DFT results

According to DFT-PBE, monoclinic Ti3PtSi4 [Pm, monoclinic] (+1.5% (010) biaxial strain) has an atomic volume of 15.2 Å3/atom.
According to GFN1-xTB (tight binding), monoclinic ordered MoS0.25Se1.75 [Pm, monoclinic] (+1% [100] uniaxial strain) (remark: doubtful: it relaxed to a cell whose proportions differ from the given one's by over 8%) has an atomic volume of 20.1 Å3/atom.
At the MS2 level, NiAs-type TiAs [P63/mmc] (+0.8% biaxial strain in the (0001) plane) shows an atomic volume of 17.5 Å3/atom.
Experiment gives Si (Fd-3m) a volume of 20.02 Å³/atom (300 K, diffraction). At the SevenNet-l3i5 (machine-learned potential) level, diamond cubic Si [Fd-3m, cubic] shows an atomic volume of 20.4 Å3/atom.
According to PET-OMat-S (machine-learned potential), orthorhombic ordered Hf0.75Zr0.25O2 [Pmm2, orthorhombic] (-1.6% (001) biaxial strain) has an atomic volume of 11.0 Å3/atom.
According to DFT-PBE, tetragonal Li2SrTa2Te7 [I4/mmm, tetragonal] has an atomic volume of 29.1 Å3/atom.
According to DFT-PBEsol, In2CuSn [Fm-3m] has an atomic volume of 22.2 Å3/atom.
When unstrained MnTe (P63/mmc) is measured, the volume is 25.08 Å³/atom (diffraction). According to MACE-MPA-0 (machine-learned potential), orthorhombic MnTe [Cmcm, orthorhombic] (-2% [010] uniaxial strain) (remark: doubtful: it relaxed to a cell whose proportions differ from the given one's by over 8%) has an atomic volume of 23.8 Å3/atom.
At the MACE-MPA-0 (machine-learned potential) level, tetragonal ordered Cs0.5K0.5GeCl3 [P4/mmm, tetragonal] shows an atomic volume of 30.0 Å3/atom.
At the CHGNet 0.3.0 (machine-learned potential) level, monoclinic Zr2TiPtSi4 [Pm, monoclinic] (+2% (100) biaxial strain) shows an atomic volume of 16.8 Å3/atom.
At the MACE-MPA-0 (machine-learned potential) level, trigonal ordered Hg0.5Zn0.5Se [P3m1, trigonal] (-1.6% (10-10) biaxial strain) shows an atomic volume of 26.7 Å3/atom.
At the DFT-PBEsol level, tetragonal LaFeAl2O6 [P4/mmm, tetragonal] (remark: not the ground state) shows an atomic volume of 10.1 Å3/atom.